Calculated properties

We ran GFN1-xTB (tight binding) on monoclinic SnSi<sub>2</sub>Ge<sub>3</sub> (Cm, no. 8) (ordered Cm structure with 50% unlike-atom pairs) and found that its mean atomic volume is 24.5 Å³/atom. When monoclinic Ni<sub>2</sub>AuAg (C2/m, no. 12) (NSP calculation) is calculated with PBE, the mean atomic volume is 14.5 Å³/atom. We ran PBE on monoclinic HfO<sub>2</sub> (C2/m, no. 12) and found that its mean atomic volume is 14.7 Å³/atom. As measured, HfO2 (P21/c) has a volume of 11.53 Å³/atom (diffraction). We ran PBE on monoclinic Al<sub>2</sub>CuSn (C2/m, no. 12) (P = 0.5 GPa) and found that its mean atomic volume is 18.7 Å³/atom. We ran r2SCAN on cubic Au (Fm-3m, no. 225) and found that its mean atomic volume is 17.6 Å³/atom. Experimentally, Au (Fm-3m) has a volume of 16.88 Å³/atom (293 K, diffraction). When hexagonal Sc<sub>2</sub>GaAlO<sub>6</sub> (P-6m2, no. 187) is calculated with r2SCAN, the mean atomic volume is 10.7 Å³/atom. We ran PBE on monoclinic Pd<sub>3</sub>Rh<sub>3</sub>SbBi<sub>5</sub> (Cm, no. 8) (+2.4% strain applied along the [010] axis) and found that its mean atomic volume is 22.2 Å³/atom. We ran PBEsol on rhombohedral KNbO<sub>3</sub> ((0001) in-plane biaxial strain of +2%) and found that its mean atomic volume is 13.2 Å³/atom. In experiments on unstrained KNbO3 (P4mm), the volume is 12.98 Å³/atom (diffraction). When NiAs-type TiSb (P63/mmc) is calculated with PET-OMat-S (machine-learned potential), the mean atomic volume is 22.3 Å³/atom. When it is measured, the volume is 22.91 Å³/atom (diffraction). We ran SevenNet-l3i5 (machine-learned potential) on murashkoite (FeP) and found that its mean atomic volume is 11.3 Å³/atom. Measurements on FeP (Pnma) find a volume of 11.80 Å³/atom (diffraction). When Cu6ZnBi (Pmm2) (+1% biaxial strain in the (010) plane) is calculated with SevenNet-l3i5 (machine-learned potential), the mean atomic volume is 14.6 Å³/atom. We ran PBE+U on Pb2SnTiO6 (Amm2) and found that its mean atomic volume is 15.0 Å³/atom. When trigonal SrMg<sub>2</sub>Bi<sub>2</sub> (P-3m1, no. 164) is calculated with PET-OMAD-S+D3(BJ) (machine-learned potential), the mean atomic volume is 29.7 Å³/atom. When tetragonal Sr<sub>2</sub>ZrPbO<sub>6</sub> (P4/mmm, no. 123) is calculated with PBE, the mean atomic volume is 15.1 Å³/atom. When LaBi2 (Cmce) is calculated with PBEsol, the mean atomic volume is 31.8 Å³/atom. We ran MACE-MPA-0+D3(BJ) (machine-learned potential) on Ca4Bi2O (I4/mmm) (-1.5% uniaxial strain along [001]) and found that its mean atomic volume is 25.9 Å³/atom. When trigonal Si<sub>2</sub>CGe (P3m1, no. 156) ((10-10) in-plane biaxial strain of -2%) is calculated with PET-OMAD-S (machine-learned potential), the mean atomic volume is 14.7 Å³/atom. When Ba2MnGe2O7 (P-421m) is calculated with PBE+U, the mean atomic volume is 17.2 Å³/atom. We ran MACE-MPA-0 (machine-learned potential) on hexagonal Ti<sub>4</sub>GeSi (P-6m2, no. 187) and found that its mean atomic volume is 15.5 Å³/atom. We ran PBEsol on tetragonal Hf<sub>2</sub>Zr<sub>3</sub>O<sub>10</sub> (I4/mmm, no. 139) ((001) in-plane biaxial strain of +1.2%) and found that its mean atomic volume is 10.9 Å³/atom. We ran PBE on PtNi3Si8 (R-3m) and found that its mean atomic volume is 14.2 Å³/atom. We ran PET-MAD-S 1.6 (machine-learned potential) on TaSi2 (I4/mmm) and found that its mean atomic volume is 14.3 Å³/atom. In experiments on TaSi2 (P6422), the volume is 14.47 Å³/atom (diffraction). When triclinic WMoTeSe<sub>3</sub> (P1, no. 1) (-1% strain applied along the [001] axis) is calculated with r²SCAN+rVV10, the mean atomic volume is 21.8 Å³/atom. When wurtzite CdS (P63mc) is calculated with PBEsol, the mean atomic volume is 24.6 Å³/atom. When it is measured, the volume is 25.12 Å³/atom (diffraction).